Simulation summary

PW91 predicts that ordered Na₀.₅Li₀.₅CuSe [P4mm, tetragonal] (+3% uniaxial strain along [001]) has a lowest zone-center optical phonon frequency (negative if imaginary) of 74.29 cm-1.
LDA gives Ag₃Pd [Cmmm, orthorhombic] a calculated density of 11.54 g/cm^3, an average nearest-neighbor distance of 2.788 Å, a cell parameter a of 5.609 Å, a unit-cell parameter b of 7.806 Å, a cell parameter along the c axis of 2.827 Å and a mean distance between the palladium site and the 12 closest atoms of 2.797 Å.
PBEsol gives Cd₅MgS₃Se₃ [P3m1, trigonal] an enthalpy of formation of -0.70 eV per atom.
r2SCAN predicts that TaNbO4 [P21/c] (+2.4% biaxial strain in the (100) plane) (remark: doubtful) has a strain energy of 17.29 meV per atom.
PBE+U gives a nanosheet of Cl₂NiO₂Sn (+1.5% uniaxial strain along a shortest lattice vector, other dimensions held) a highest spin moment of any atom of 1.735 μ_B.
rVV10 predicts that orthorhombic FeSe [Cmme] has an atomic volume of 19.4 A^3/atom. Experiment gives FeSe (P4/nmm) a volume of 19.66 Å³/atom (295 K, diffraction).
MACE-MPA-0 (machine-learned potential) gives Pb2HfTiO6 [R3m] an atomic volume of 13.7 A^3/atom.
rev-vdW-DF2 predicts that BiGeS₄Sb [R3m, rhombohedral] has a calculated density of 5.318 g/cm^3, an average nearest-neighbor distance of 2.714 Å, a cell parameter a of 3.932 Å, a cell parameter along the c axis of 37.19 Å and a mean first-shell distance at the S site of 2.793 Å.
PBE predicts that rutile VO2 [P42/mnm] (-2.4% uniaxial strain along [001]) has an atomic volume of 9.9 A^3/atom. Experimentally, unstrained VO2 (P42/mnm) has a volume of 9.77 Å³/atom (diffraction).
BLYP+D3 gives MgS [P63mc] a CBM effective mass of 0.26 m_e.
optB86b-vdW predicts that Cu3Co2Ni [P-3m1] has a density of electronic states g(E) within roughly 0.2 eV on either side of the Fermi level of 1.039 states/eV per atom, a spin polarisation near the Fermi level of -74.82 % and a highest spin moment of any atom of 1.456 μ_B.
PW91 gives ordered Sc₀.₅Al₀.₅N [R3̄m, rhombohedral] an atomic volume of 9.9 A^3/atom.
r2SCAN gives GaMg₂Ni₃ [R3̄m, rhombohedral] a density of electronic states g(E) within roughly 0.2 eV on either side of the Fermi level of 0.432 states/eV per atom.
RPBE predicts that Nb3AlN4 [P-6m2] has a calculated band gap of 0.00 eV.
PET-MAD-S 1.6 (machine-learned potential) predicts that As₄OsRu [P2/m, monoclinic] has a lowest zone-center optical phonon frequency (negative if imaginary) of 130.7 cm-1.
revPBE predicts that HgTi₃ [Pm3̄m, cubic] has a calculated band gap of 0.00 eV.